Within r2SCAN+rVV10, Rb$_2$TlP$_7$ (Cc, no. 9) is found to have a density of 3.47 g/cm^3, a formation energy ΔE$_{cp}$ relative to the most competing phases of 18 meV atom⁻¹ and a cohesive energy (E$_{coh}$) of 3.22 eV/atom.
hcp Ag (P6$_3$/mmc, no. 194) was studied in phonons alone in r2SCAN, at 300 K, where its electron MFP at 300 K (r²SCAN, incl. SOC correction if any) equals 45.1 nm and its ρ$_{ph}$(300 K) from r2SCAN with any SOC correction equals 1.95 micro-ohm cm.
CsSbSe4 (P-1) was studied in r2SCAN+rVV10, where its formation enthalpy equals -0.53 eV/atom.
Al2Ga2OsRu (P4mm, #99) was studied in r2SCAN, where its bulk elastic modulus equals 194 GPa.
Within r2SCAN, Mg2Mn3O8 (R-3m) (temperature: 300) is found to have a four-phonon contribution to the total scattering rate of heat-carrying phonons at 300 K (BTE, r2SCAN) of 3.7 % and a r2SCAN BTE mean free path Λ$_{50}$ at 50% thermal conductivity accumulation at 300 K of 62.8 nm.
Within strained cells' levels (r2SCAN, without spin-orbit coupling), perovskite BaZrS$_3$ is found to have a deformation potential constant E$_1$ for electrons of 2.1 eV.
Within r2SCAN+rVV10, the vacancy-ordered double perovskite Cs$_2$TeBr$_6$(331) surface (Fm$\bar{3}$m, no. 225) is found to have a γ$_{surf}$ of 0.18 J m-2.
Gd2CrTaO7 (Imma) was studied in r2SCAN+U, where its formation enthalpy equals -3.36 eV/atom.
Within r2SCAN with the coupling to phonons, AlB$_2$ (I4$_1$/amd, no. 141) is found to have a r2SCAN electronic specific heat coefficient γ, including any spin-orbit correction of 1.34 mJ/(mol K²).
Within r2SCAN+rVV10, GaGe4As (P3m1) is found to have a calculated band gap E$_g$ of 0.58 eV.
YAgO2 (P63/mmc) was studied in r2SCAN, where its average volume per atom equals 16.5 Å³/atom.
Within r2SCAN, the NiBe$_3$(110) surface (Pm$\bar{3}$m, no. 221) (nonmagnetic calculation) is found to have a γ$_{surf}$ of 2.54 J m-2.
RaBa$_2$Cu$_2$O$_5$ (Cmcm, no. 63) was studied in r2SCAN+U, where its average volume per atom equals 17.3 Å³/atom.
alpha-PbO2-type TiO$_2$ was studied in r2SCAN+rVV10, where its bulk elastic modulus equals 233 GPa. Experiment gives TiO2 (Pbcn) a bulk modulus of 206 GPa (quasi-hydrostatic compression in a laser-heated diamond anvil cell).
Na$_2$SrMg$_2$Ge$_2$ (R$\bar{3}$m, no. 166) was studied in HSE06+D3, where its calculated band gap E$_g$ equals 0.18 eV.
Ta$_9$W (P4/mmm, no. 123) was studied in r2SCAN, where its average volume per atom equals 17.8 Å³/atom.
Li$_5$SrMgBi$_2$Sb (R3m, no. 160) was studied in perturbation theory (r2SCAN), where its high-frequency dielectric constant used as input to AMSET equals 10.2.
Within HSE06, LaYNb$_2$O$_2$N$_4$ (Pmc2$_1$, no. 26) is found to have an average volume per atom of 12.8 Å³/atom.
Within r2SCAN+rVV10, MgBe$_3$Se$_4$ (Pmn2$_1$, no. 31) is found to have a density of 3.98 g/cm^3, a formation energy ΔE$_{cp}$ relative to the most competing phases of 48 meV atom⁻¹ and a cohesive energy (E$_{coh}$) of 4.06 eV/atom.
C$_6$H$_8$BN$_3$ (Cc, no. 9) was studied in r2SCAN+D4, where its bulk elastic modulus equals 20 GPa.
Si$_7$Se$_2$ (I$\bar{4}$m2, no. 119) was studied in HSE06, where its calculated band gap E$_g$ equals 0.80 eV.
Within r2SCAN, Nb$_2$B (P4$_2$/mnm, no. 136) is found to have a density of 7.11 g/cm^3, a formation energy ΔE$_{cp}$ relative to the most competing phases of 306 meV atom⁻¹, a cohesive energy (E$_{coh}$) of 6.64 eV/atom and a DOS at E$_F$ of 0.46 per eV per atom.
Within r2SCAN, Ca$_2$SmTaO$_6$ (P2$_1$, no. 4) is found to have a density of 6.36 g/cm^3 and a formation energy ΔE$_{cp}$ relative to the most competing phases of -13 meV atom⁻¹.
Within r2SCAN, K$_8$LiTe (R3m, no. 160) is found to have a formation enthalpy of -0.35 eV/atom.
Ba$_6$Sn$_2$NBr (R$\bar{3}$, no. 148) was studied in r2SCAN, where its bulk elastic modulus equals 28 GPa.
Within r2SCAN, the Sc$_4$BS$_3$(001) surface (I4/mmm, no. 139) is found to have a γ$_{surf}$ of 0.91 J m-2.
Within r2SCAN, the (310) surface of Mg4In (I4/m) is found to have a work function of 3.78 eV.
Within r2SCAN, Ag$_2$BeSiO$_4$ (Pc, no. 7) is found to have an average volume per atom of 11.2 Å³/atom.
Within r2SCAN+rVV10, Sr3PbTe4 (R-3m) is found to have an average volume per atom of 36.4 Å³/atom.
Bi2MoO6 (Pca21) was studied in r2SCAN, where its density equals 8.08 g/cm^3, its formation energy ΔE$_{cp}$ relative to the most competing phases equals -18 meV atom⁻¹ and its cohesive energy (E$_{coh}$) equals 4.77 eV/atom. In the lab, it shows a density of 8.29 g/cm³ (koechlinite, calculated from X-ray cell).
The (203) surface of Sb2Te3 (Pnma) was studied in r2SCAN+rVV10 (remark: perhaps lowered by a distortion), where its γ$_{surf}$ equals 0.25 J m-2.
Rb2Ge2O3 (I213) was studied in r2SCAN+rVV10, where its density equals 4.36 g/cm^3, its formation energy ΔE$_{cp}$ relative to the most competing phases equals 54 meV atom⁻¹ and its cohesive energy (E$_{coh}$) equals 4.24 eV/atom.